Crystal, Symmetry, Functional, Calculated least direct gap [eV], observed
orthorhombic RbHgBr3 (rubidium mercury bromide), Pnma, r2SCAN+rVV10, 1.37, -
rhombohedral RbGdS2 (rubidium gadolinium sulfide), R-3m, r2SCAN+rVV10, 2.66, "RbGdS2 (R-3m): band gap 3.86 eV (doped, band edge in photoluminescence excitation)"
trigonal Bi2SnSe4 (bismuth tin selenide), P3m1, HSE06, 0.07, -
ScNiP, F-43m, HSE06, 1.70, -